## inverse perovskite Rb3AuO
GGA-PBEsol results
cell volume per atom: 32.9 Å³ per atom
observed: volume = 33.29 Å³/atom (diffraction)